Computed values

As2La3N in Immm, orthorhombic was studied in DFT-PBEsol, where its elastic Debye temperature equals 292.2 K.
Within DFT-PBEsol, IrLu in P6_3/mmc, hexagonal is found to have an elastic Debye temperature of 212.1 K. Experimentally, IrLu (cubic, CsCl type, Pm-3m) has a Debye temperature of 254.7 K (calorimetric, relaxation calorimetry).
N4Ti2WZr in Pmm2, orthorhombic was studied in DFT-PBEsol, where its elastic Debye temperature equals 662.4 K.
AuH5Na2 in I4mm, tetragonal was studied in PBEsol+D3, where its elastic Debye temperature equals 255.1 K.
Within DFT-PBEsol, Cs2NaP in P63/mmc is found to have an elastic Debye temperature of 126.6 K.
Within DFT-PBEsol, AgIn2Sr in R3m, rhombohedral is found to have an elastic Debye temperature of 191.8 K.
Al3GaP3Sb in Cm, monoclinic was studied in GFN1-xTB (tight binding), where its elastic Debye temperature equals 361.7 K.
Within DFT-PBEsol, AgSe3Ta in Cmcm, orthorhombic is found to have an elastic Debye temperature of 243.9 K.
ordered ScSe0.5S0.5 in R-3m, rhombohedral was studied in DFT-PBEsol, where its elastic Debye temperature equals 419.4 K.
Within DFT-PBEsol, LiNaO6TeTi in R3, rhombohedral is found to have an elastic Debye temperature of 412.9 K.
Within DFT-PBEsol, Au3Bi2CsRb2 in R-3m, rhombohedral is found to have an elastic Debye temperature of 108.6 K.
Cs4IP in R-3m, rhombohedral was studied in hybrid DFT (HSE06), where its elastic Debye temperature equals 87.09 K.
Within hybrid DFT (HSE06), PdRhTa2 in P4/mmm, tetragonal is found to have an elastic Debye temperature of 321.6 K.
Within DFT-PBEsol, Ca2NaOSb in P4/mmm, tetragonal is found to have an elastic Debye temperature of 408.3 K.
Within DFT-PBEsol, BaZrN2 in I-42d is found to have an elastic Debye temperature of 279.8 K.
Within GFN1-xTB (tight binding), ordered Ge0.5Si1.5C3 in Cm, monoclinic (remark: doubtful: it relaxed to a cell whose proportions differ from the given one's by over 8%) is found to have an elastic Debye temperature of 754.6 K.
Within DFT (r2SCAN), ordered Ge0.5Sn0.5O2 in P2/c, monoclinic is found to have an elastic Debye temperature of 623.6 K.
Within DFT-PBEsol, AlNbNiRu in P4mm, tetragonal is found to have an elastic Debye temperature of 391.3 K.
Ir3Zn in P-6m2, hexagonal was studied in DFT-PBEsol, where its elastic Debye temperature equals 371.2 K.
Within DFT-PBEsol, GeI6RbSb in P312, trigonal is found to have an elastic Debye temperature of 82.51 K.
K2PtTe2 in Cmc2_1, orthorhombic was studied in DFT-PBEsol, where its elastic Debye temperature equals 127.8 K.
Au2NbV in P4/mmm, tetragonal was studied in DFT-PBEsol, where its elastic Debye temperature equals 291.8 K.
Within DFT-PBEsol, Br2CaF2Sr in P-1, triclinic is found to have an elastic Debye temperature of 188.7 K.
Cu3VS2Te2 in Cmm2 was studied in DFT-PBEsol, where its elastic Debye temperature equals 251.9 K and its hole mass (harmonic mean over directions) equals 0.393 m_e.